With LDA, we obtain for TaTi2Al6 [#21] (at a pressure of 20 GPa) (remark: doubtful: the average over energy may be far from the value at the Fermi level itself, and can even change the other way) a density of states within about 0.2 eV of the Fermi level of 1.069 states/eV per atom. With SCAN, we obtain for Nb4ZrCN4 [#160] (at a pressure of 7.5 GPa) a density of states within about 0.2 eV of the Fermi level of 0.425 states/eV per atom. With GGA-PBE, we obtain for Cd2HgZn3Se6 [#156] a calculated smallest direct gap of 0.208 eV. With revPBE, we obtain for cubic germanium selenide ((001) biaxial strain, ε = +1.5%) an energy relative to the unstrained cell of 4.146 meV/atom and a mean in-plane stress, positive in tension of 1.856 GPa. Calculations on YAlO3 [R-3c] (+0.5% uniaxial strain along [0001]) with GGA-PBEsol yield a volume of 10.1 Å³/atom. As measured, unstrained YAlO3 (P63/mmc) has a volume of 12.34 Å³/atom (diffraction). Calculations on VTiSi [#216] with r²SCAN (remark: doubtful; without LO-TO splitting) yield a top optical phonon of 316 cm-1. Calculations on ordered GaTe0.5Se0.5 [#160] with PET-OMAD-S+D3(BJ) (machine-learned potential) yield a volume of 25.3 Å³/atom. With GGA-PBE, we obtain for VCo3N [#221] ((001) biaxial strain, ε = +1%) a density of states within about 0.2 eV of the Fermi level of 1.084 states/eV per atom, a spin polarisation near the Fermi level of 37.63 %, a largest spin moment on one atom of 1.218 μB, an energy relative to the unstrained cell of 2.717 meV/atom and a mean in-plane stress, positive in tension of 4.245 GPa. Calculations on In3GaAs4 [Cm] with PET-MAD-S 1.6 (machine-learned potential) yield a volume of 27.0 Å³/atom. Calculations on Hf4Tl3 [#191] with PET-OMat-S (machine-learned potential) yield a shear modulus (Hill average) of 58.52 GPa, a Young's modulus (Hill average) of 146.8 GPa, an elastic constant C11 of 173.3 GPa, an elastic constant C12 of 69.91 GPa, an elastic constant C13 of 50.13 GPa and an elastic constant C33 of 208.2 GPa. Calculations on beta-gallium nitride ((110) biaxial strain, ε = -2.4%) with GGA-PBE yield an energy relative to the unstrained cell of 16.38 meV/atom and a mean in-plane stress, positive in tension of -9.393 GPa. Calculations on MoTi2Al [Fm-3m] with EAM (force field) yield a longitudinal speed of sound in a polycrystal of 5.665 km/s, a transverse speed of sound in a polycrystal of 2.665 km/s and an elastic Debye temperature of 343.9 K. Calculations on Sr3MgPtO6 [R-3c] with MS2 (remark: doubtful: it includes the strain energy of another functional's geometry) yield an energy of formation of -2.31 eV/atom. Calculations on LaYNb2O8 [C2] with MACE-MPA-0+D3(BJ) (machine-learned potential) (remark: without LO-TO splitting) yield a top optical phonon of 775 cm-1. With GGA-PBEsol, we obtain for RuAl2 [#139] ((001) biaxial strain, ε = +1%) a strain normal to the (001) plane of -0.771 %. Calculations on NbZr3O8 [#166] with r²SCAN (remark: doubtful) yield a density of states within about 0.4 eV of the Fermi level of 0.319 states/eV per atom.